In the lab, unstrained MnNi3 (Pm-3m) shows a saturation moment per atom of 1.015 μB (ordered, annealed 3 weeks at 470 C, extrapolated to infinite field and 0 K, specific magnetization). Within HSE12s, L12 MnNi3 in Pm-3m (+1.6% biaxial strain in the (001) plane) is found to have a net spin moment of 1.8 μB per atom.

CsRbCaCl4 in I4mm (+1.2% biaxial strain in the (001) plane) was studied in MS2, where its energy difference ΔE with respect to the unstrained lattice equals 1.604 meV atom⁻¹ and its direction-averaged in-plane stress σip (positive for tension) equals 0.535 GPa.

TiPtSe3Te in P3m1 was studied in rVV10, where its stiffness matrix element C33 equals 46.73 GPa, its stiffness matrix element C44 equals 15.94 GPa and its ν (Hill average) equals 0.281.

Within DFT-HSE06, Cs3K2AgSb2 in R-3m is found to have a unit-cell parameter a of 6.296 Å, a c-axis lattice parameter of 29.72 Å, a ρ_calc of 4.043 g/cm3, an average nearest-neighbor distance ⟨dNN⟩ of 3.363 Å, a distance from potassium to the closest atom in its first coordination shell of 3.682 Å and a d_max from K to its first coordination shell of 3.908 Å.

LiHfPtAl in F-43m was studied in DFT-PBEsol, where its calculated direct gap Eg,dir equals 1.937 eV.

TiRhCuAl in F-43m was studied in revTPSS, where its density of electronic states g(E) within roughly 0.2 eV on either side of the Fermi level equals 0.799 states/eV per atom and its Fermi velocity averaged over the Fermi surface equals 2.865 10⁵ m/s.

Within DFT-r2SCAN, CsH2N in P2_1/m is found to have a calculated bandgap of 2.6 eV.

Bi3AsSe6 in R3m (+2% biaxial strain in the (0001) plane) was studied in HISS, where its calculated bandgap equals 0.6 eV.

D019 Fe3Ga was studied in PET-OMat-S (machine-learned potential) (remark: without LO-TO splitting), where its maximum zone-center phonon frequency (no LO-TO splitting) equals 282 cm^-1.

Zr2RuHg in P4/mmm was studied in optB86b-vdW, where its formation energy from the elements equals -0.4 eV per atom.

Within vdW-DF-cx, LiZrIrSn in F-43m is found to have a formation energy from the elements of -0.8 eV per atom.

WC-type ZrTe (-0.75% uniaxial strain along [11-20]) was studied in CHGNet 0.3.0 (machine-learned potential) (remark: doubtful: it relaxed to a cell whose proportions differ from the given one's by over 8%), where its lowest ω_opt(Γ) (< 0 if imaginary) equals 116.3 cm^-1.

BaZnIn2Ge in Imm2 was studied in DFT-r2SCAN, where its formation energy from the elements equals -0.4 eV per atom.

Within DFT-r2SCAN, GaAlSe3 in Cc is found to have a ρ_calc of 4.366 g/cm3, an average nearest-neighbor distance ⟨dNN⟩ of 2.370 Å, a unit-cell parameter a of 11.81 Å, a cell length b of 6.778 Å, a c-axis lattice parameter of 7.389 Å and a lattice parameter β (conventional cell) of 120.9 °.

Within optB88-vdW, rock-salt TaC in Fm-3m (+3% uniaxial strain along [111]) (remark: doubtful) is found to have an energy difference ΔE with respect to the unstrained lattice of 13.18 meV atom⁻¹.

Within PBEsol0+SOC, Mg2Zn2STe3 in Pmm2 is found to have a calculated bandgap of 2.5 eV.

Na2In2S3Te in C2 was studied in DFT-r2SCAN, where its mean atomic volume equals 29 Å^3/atom.

AgNbO3 in P4mm was studied in SevenNet-0 (machine-learned potential), where its formation energy from the elements equals -1.8 eV per atom.

CdHg3O4 in Pm (+2% biaxial strain in the (010) plane, other dimensions held) was studied in r2SCAN+D3(BJ), where its energy difference ΔE with respect to the unstrained lattice equals 7.376 meV atom⁻¹ and its direction-averaged in-plane stress σip (positive for tension) equals 3.576 GPa.

BaCa2Zn in P4/mmm was studied in r2SCAN+SOC, where its formation energy from the elements equals -0.1 eV per atom.

Pt4Cu in I4/mmm was studied in r2SCAN+SOC, where its formation energy from the elements equals -0.1 eV per atom.

In experiments on unstrained SiC (3C (zinc blende), F-43m), the highest zone-centre phonon is 797.5 cm⁻¹ (292 K, FTIR reflectance). SiC in P3m1 (+3% biaxial strain in the (11-20) plane) was studied in Tersoff (force field) (remark: without LO-TO splitting), where its maximum zone-center phonon frequency (no LO-TO splitting) equals 968 cm^-1.

Within DFT-r2SCAN, Bi2Te2O7 in C2/m is found to have a mean atomic volume of 17 Å^3/atom.

Within DFT-HSE06, Ag2AuTlTiS4 in P-42m is found to have a calculated bandgap of 2.1 eV.

Within MACE-MPA-0 (machine-learned potential), HfSeH2 in R3m is found to have a B0 of 83 GPa.

YSc4AlN6 in Pmmm was studied in LAK (remark: doubtful: it includes the strain energy of another functional's geometry), where its formation energy from the elements equals -1.8 eV per atom.

Within DFT-PBEsol, Hf8Fe3Ni in P422 (remark: without LO-TO splitting) is found to have a maximum zone-center phonon frequency (no LO-TO splitting) of 280 cm^-1.

Within SevenNet-l3i5 (machine-learned potential), Li2CdGeSe2Te2 in C2 is found to have a lowest ω_opt(Γ) (< 0 if imaginary) of 43.12 cm^-1.

Pt3Ge in I4/mcm was studied in DFT-PBEsol, where its density of electronic states g(E) within roughly 0.4 eV on either side of the Fermi level equals 0.372 states/eV per atom.

Within PET-OMAD-S (machine-learned potential), SrP4 in P2_1/c is found to have a formation energy from the elements of -0.5 eV per atom.

In the lab, Ba3BPO3 (P63/mmc) shows a volume of 22.13 Å³/atom (diffraction). Ba3BPO3 in P6_3/mmc was studied in PET-MAD-S 1.6 (machine-learned potential), where its mean atomic volume equals 22 Å^3/atom.

CaCdGa3 in I-4m2 was studied in DFT-HSE06, where its mean atomic volume equals 21 Å^3/atom.